Ba4Ag in Pm-3m
functional: r²SCAN
volume per atom: 59.2 Å³ per atom

Sn3S2Se4 in P3m1
functional: LDA
ΔH_f: -0.37 eV/atom

GeMg4SeTe4 in I4/mmm, at a pressure of 4 GPa
functional: r²SCAN
lowest zone-center optical phonon frequency (negative if imaginary): -109.6 cm-1

Sr3AsSb in Pmmn
functional: GGA-PBEsol
S-wave velocity of the polycrystalline material: 2.161 km s⁻¹
Debye temperature from elastic constants: 219.8 K

NiAu2In4 in R-3m
functional: PET-OMat-S (machine-learned potential)
bulk modulus: 63 GPa

TaNb3AsP3 in Pmm2
functional: GGA-PBEsol
lowest zone-center optical phonon frequency (negative if imaginary): 85.08 cm-1

ilmenite-type LiNbO3 in R-3
functional: HSE
lattice constant a: 5.198 Å
c lattice constant: 14.29 Å
D_calc: 4.404 g cm⁻³
⟨d_NN⟩: 1.931 Å
smallest first-neighbour distance of niobium: 1.875 Å
longest Nb–X distance (X = first-shell neighbor): 2.119 Å
expt.: a = 5.212, c = 14.356 Å (powder, Powder X-ray Rietveld refinement); LiNbO3 (R3c): density = 4700 kg/m³ (single crystal, trigonal 3m)

Mn2Fe2In3Ga in Fmmm
functional: MS-PBEl
remark: not the ground state; doubtful: it includes the strain energy of another functional's geometry
ΔH_f: 0.08 eV/atom